Computed values

Calculations on zircon-type yttrium arsenate (space group #141) (geometry optimized with r2SCAN) with CAM-B3LYP yield a calculated smallest direct band-gap energy Eg,dir of 9.37 eV. Experimentally, NaSi3BO8 (P-1) has a bulk modulus of 69.8 GPa (triclinic feldspar, B ordered in T1o, single crystal, 300 K, high-pressure single-crystal X-ray diffraction). With LDA, Reuss's bound, as under hydrostatic pressure, we obtain for NaSi3BO8 (space group #2) a B0 of 71 GPa. Calculations on cubic silicon pyrophosphate (space group #205) with revPBE (remark: the highest polar mode's) yield a zone-centre transverse optical phonon frequency of 1147 cm⁻¹. Calculations on natisite-type Li2TiGeO5 with HSEsol yield an enthalpy of formation of -2.49 eV atom⁻¹. Measurements on NaInSe2 (R-3m) find a = 3.972, c = 20.89 Å (diffraction). Calculations on NaInSe2 (space group R-3m) with r2SCAN yield a lattice parameter a of 3.992 Å and a lattice constant c of 20.864 Å. Calculations on LaAl (space group #63) with r²SCAN+rVV10 yield a lattice parameter a of 9.440 Å, a unit-cell parameter b of 7.767 Å and a lattice constant c of 5.727 Å. As measured, Zn3P2 (P42/nmc) has a formation enthalpy of -159 kJ/mol (tetragonal, 298 K). Calculations on tetragonal zinc phosphide with PBE yield an enthalpy of formation of -0.21 eV atom⁻¹. As measured, KH3Se2O6 (Pbcn) has an optical gap of 4.88 eV (single crystal, 293 K, optical absorption edge). With HSEsol, we obtain for potassium trihydrogen selenite (space group #60) a calculated smallest direct band-gap energy Eg,dir of 6.33 eV. When CsGdHgSe3 (Cmcm) is measured, the volume is 30.58 Å³/atom (153 K, diffraction). With r²SCAN0, we obtain for CsGdHgSe3 (space group Cmcm) a volume of 32.2 A^3/atom. Measurements on CaTiSiO5 (C2/c) find a bulk modulus of 131.4 GPa (titanite structure, A2/a, isothermal, high-pressure phase, fit to data above 3.6 GPa, K' fixed at 4, high-pressure X-ray diffraction). With revPBE, Reuss's bound, as under hydrostatic pressure, we obtain for titanite (calcium titanium silicate) (space group #15) a B0 of 109 GPa. When LiMnPO4 (Pnma) is measured, the refractive index is 1.669 (lithiophilite, olivine type, at 589 nm, least principal value, natural mineral) and the size of the birefringence is 0.014 (lithiophilite, at 589 nm, approximate maximum birefringence). Calculations on LiMnPO4 (space group Pnma) with revPBE+D3 (remark: D3 may have made this false; of the electrons alone, at long wavelengths) yield an optical index n of 1.81 and a Δn of 0.0470. As measured, FeSb2O4 (P42/mbc) has a volume of 15.60 Å³/atom (diffraction). Calculations on FeSb2O4 (space group #135) with r²SCAN+D3 (remark: D3 may have made this false) yield a volume of 15.4 A^3/atom. Calculations on rutile chromium dioxide with PBE+D3 yield a P-wave velocity of 9.02 km/s, a shear wave velocity of 4.89 km/s and a θ_Debye of 753 K. Measurements on CaSi2O5 (C2/c) find a = 6.342 Å (single crystal, single-crystal X-ray diffraction at room pressure, on the paper's own axes). Calculations on monoclinic CaSi2O5 with BEEF-vdW yield a lattice parameter a of 6.437 Å, a unit-cell parameter b of 8.477 Å, a lattice constant c of 6.621 Å and a lattice parameter β of 113.44 deg. With OFR2, we obtain for δ-molybdenum mononitride (space group #186) a C33 of 750 GPa, a C44 of 269 GPa and a C66 of 173 GPa. Calculations on Na2Ti2As2O (space group #139) with BLYP yield a P-wave velocity of 5.17 km/s, a shear wave velocity of 2.98 km/s and a θ_Debye of 363 K. When Na5Al3F14 (P4/mnc) is measured, the volume is 11.63 Å³/atom (diffraction). With vdW-DF3-opt2, we obtain for chiolite Na5Al3F14 a volume of 11.6 A^3/atom. Calculations on chalcopyrite silver aluminum disulfide (space group #122) with PBE yield an enthalpy of formation of -0.77 eV atom⁻¹. Calculations on inverse spinel copper(II) ferrite (space group #74) with B3LYP yield an ion-clamped dielectric constant of 6.09. When AgInO2 (R-3m) is measured, a = 3.277, c = 18.878 Å (diffraction). Calculations on 3R-silver indium oxide with PBE yield a lattice parameter a of 3.337 Å and a lattice constant c of 19.084 Å. Experimentally, AlO(OH) (Pnma) has a shear modulus of 117.2 GPa (by Brillouin spectroscopy, on a single crystal). Calculations on diaspore (aluminum oxide hydroxide) with HSE06 yield a G (polycrystalline average) of 121 GPa, a tensile modulus (isotropic) of 287 GPa, an effective isotropic Poisson ratio of 0.192, a C11 of 336 GPa, a C12 of 97.2 GPa and a C13 of 70.5 GPa. Calculations on post-perovskite CaPtO3 with optB88-vdW yield an enthalpy of formation of -1.86 eV atom⁻¹. Calculations on MgBr2 (space group P-3m1) with optB88-vdW yield a volume of 26.9 A^3/atom. Experimentally, Fe2P (P-62m) has a bulk modulus of 165 GPa (powder). With revPBE, we obtain for diiron phosphide (space group #189) a B0 of 210 GPa.